Computed values

Y3Se3S (space group I4_132, cubic)
functional: r2SCAN
transparency bandwidth above the lowest plasmon energy: 0.00 eV
spectral bandwidth of optical hyperbolicity: 0.00 eV
C* (CIE L*C*h): 15
CIELAB lightness: 47
CIELAB a*: -4
b*: -14

10H-ZnS (space group P63mc)
functional: r2SCAN
BTE-calculated LTC along the a axis at 300 K using r2SCAN: 30.48 W m⁻¹ K⁻¹
phonon thermal conductivity along b at 300 K from r²SCAN Boltzmann transport calculations: 30.48 W m⁻¹ K⁻¹
κL along c at 300 K (r2SCAN-BTE): 22.71 W m⁻¹ K⁻¹
κ-weighted median phonon MFP (r2SCAN, BTE, 300 K): 313.5 nm
average lattice thermal conductivity κL at 300 K without isotope scattering (Boltzmann transport equation, r2SCAN): 30.58 W m⁻¹ K⁻¹
fractional four-phonon contribution to the inverse lifetime of heat-carrying phonons at 300 K from Boltzmann transport theory at the r2SCAN level: 17.4 %
lab value: ZnS (phase not stated): thermal conductivity 0.27 W/(cm K) (300 K, pulse method); ZnS (wurtzite, P63mc): thermal conductivity 27 W/(m K) (in the basal plane)

α-mercury(I) molybdate
functional: Boltzmann equation in r2SCAN+D4
coherence fraction κC/(κP + κC) at 300 K from r2SCAN BTE calculations: 8.92 %
average lattice thermal conductivity at 300 K from the Boltzmann transport equation with r2SCAN: 2.05 W m⁻¹ K⁻¹
mean fractional phonon linewidth ⟨Γ/ω⟩ at T = 300 K from vdW-corrected r²SCAN: 3.4 %
lattice thermal conductivity along the least conductive direction at 300 K (BTE, r2SCAN): 0.87 W m⁻¹ K⁻¹
lattice thermal conductivity anisotropy κ_max/κ_min at 300 K (dispersion-corrected r2SCAN): 4.3

pyrochlore lanthanum cerate
functional: r2SCAN+rVV10
V/N: 16 Å³ per atom

Ba3GeO4 (space group Pnma, orthorhombic)
functional: MPB, on r2SCAN with the gap of HSE06
min. wavelength for anomalous dispersion (negative β2) in a waveguide: 860 nm

BaSHI (space group P6_3mc, hexagonal)
functional: an optimally tuned hybrid with spin-orbit coupling
calculated band-gap energy: 5.9 eV

Y4AsTe3 (space group Cmmm, orthorhombic)
functional: PBEsol
ΔEf: -1.5 eV/atom

ε-silver vanadium oxide
functional: HSE06
V/N: 12 Å³ per atom
lab value: volume 12.13 Å³/atom (diffraction)